[r²SCAN+rVV10] Hf3TaAs2Te3 (space group R3m): volume per atom = 23.5 Å^3/atom
[r2SCAN] Li2ReO3 (space group P4/mmm): calculated lowest direct bandgap = 1.25 eV
[r2SCAN] NaCaRh4 (space group F-43m): max. atomic moment = 0.34 Bohr magnetons, spontaneous magnetization = 0.14 T, absolute value of the spin polarization at E_F = 17 %, energy by which FM order is favored over the best competing order = 14 meV per magnetic atom
[r2SCAN] TiNi₃Au₂ (space group R3m): modulus of rigidity (G) = 63 GPa, modulus of elasticity = 170 GPa
[r2SCAN] Gd₂NiGe₂ (space group C2/m): E_form = -0.84 eV atom⁻¹
[HSE06] K3Mg2F7 (space group I4/mmm): calculated bandgap energy = 9.01 eV
[r2SCAN] Rb₂KScAs₂O₆ (space group P3̄m1): crystallographic density D_x = 4.09 g cm⁻³, energy above the lowest-energy combination of other phases = 5 meV atom⁻¹, crystal binding energy relative to isolated atoms = 4.58 eV atom⁻¹
[HSE06] TlLu6Sc5O18 (space group Pm): calculated band gap in the presence of spin-orbit coupling = 3.85 eV, crystallographic density D_x = 8.00 g cm⁻³, energy above the lowest-energy combination of other phases = 62 meV atom⁻¹
[HSE06] caesium tetrachloropalladate(II) (space group P4/mmm): E_form = -1.58 eV atom⁻¹
[PBE] PrPt2Si2 (space group P4/nmm) (remark: 4f moments left out): magnetization M = 0.00 μ_B/atom
[r²SCAN+rVV10] skutterudite cobalt triarsenide: exothermicity of the O₂ uptake reaction = 4.05 eV per molecule, relative mass taken up as O₂ in the first step = 32.9 %
[HSE06] rubidium hexafluorobismuthate (space group R3̄): calculated lowest direct bandgap = 5.40 eV
[r²SCAN+rVV10] Ga4SeS5 (space group P1): E_form = -0.79 eV atom⁻¹
[r2SCAN] BaNpN2 (space group P63/mmc) (remark: the magnetic order is undecided): max. atomic moment = 2.66 Bohr magnetons, spontaneous magnetization = 0.49 T, absolute value of the spin polarization at E_F = 90 %, energy by which FM order is favored over the best competing order = 4 meV per magnetic atom
[r²SCAN+U+V (U and V by linear response)] vanadous chloride (space group Pnn2), element: V: largest magnetic moment on any atom calculated with r2SCAN+U+V = 2.56 Bohr magnetons
[PBE+U] Ni7O8 (space group Fm-3m) (remark: without LO-TO splitting): highest phonon wavenumber at q = 0 (without LO–TO splitting) = 558 cm-1
[r²SCAN+rVV10] technetium(IV) chloride (space group Cmce): crystallographic density D_x = 3.48 g cm⁻³, energy above the lowest-energy combination of other phases = 61 meV atom⁻¹, crystal binding energy relative to isolated atoms = 3.36 eV atom⁻¹ [experiment: TcCl4 (Pbca): density = 3.3 g/cm³]
[HSE06] MnWO4 (space group P2/c): calculated lowest direct bandgap = 3.63 eV, crystallographic density D_x = 7.23 g cm⁻³ [experiment: density = 7.1 g/cm³ (huebnerite)]
[r²SCAN+U] Ba₂VMoO₆ (space group I4/mmm): E_form = -2.78 eV atom⁻¹
[r2SCAN] Tl₂TeBr₆ (space group I4/m): magnetization M = 0.00 μ_B/atom
[PBE] ZrNb3O6 (space group R-3): crystallographic density D_x = 5.42 g cm⁻³, energy above the lowest-energy combination of other phases = -40 meV atom⁻¹, crystal binding energy relative to isolated atoms = 7.22 eV atom⁻¹
[r2SCAN] GdTa₂V₂C₅ (space group R3̄m): magnetization M = 0.00 μ_B/atom
[PBEsol+DMFT at 600 K, paramagnetic] FeTaV₂O₈ (space group Imm2), double counting: following, kelvin: 600: largest PM-state long-lived site magnetic moment along one axis calculated with DMFT = 4.6 Bohr magnetons, largest instantaneous local magnetic moment along one axis from DMFT = 4.68 Bohr magnetons
[r2SCAN] Ag2ScInS4 (space group R-3m): volume per atom = 19.7 Å^3/atom
[r2SCAN] ZrIrSi (space group P-62m): E_form = -1.16 eV atom⁻¹
[r²SCAN+D4] chlorocyanogen (space group R3m): crystallographic density D_x = 1.73 g cm⁻³, energy above the lowest-energy combination of other phases = 458 meV atom⁻¹
[r²SCAN+rVV10] PtRhTe3 (space group R-3m): E_form = -0.41 eV atom⁻¹
[PBE] Hf₄Ir₇Si₆ (space group Im3̄m), ISPIN = 1: E_form = -0.97 eV atom⁻¹
[r2SCAN] vanadium(IV) oxide (space group P2₁/c): volume per atom = 11.0 Å^3/atom [experiment: volume = 9.84 Å³/atom (diffraction)]
[r²SCAN+U] FeAu₃F₆ (space group P3̄1m): volume per atom = 15.8 Å^3/atom
[r2SCAN] La₆In₂ON (space group Fm3̄m): E_form = -1.33 eV atom⁻¹
[r2SCAN] Fe7As (space group Im-3m): calculated bandgap energy = 0.00 eV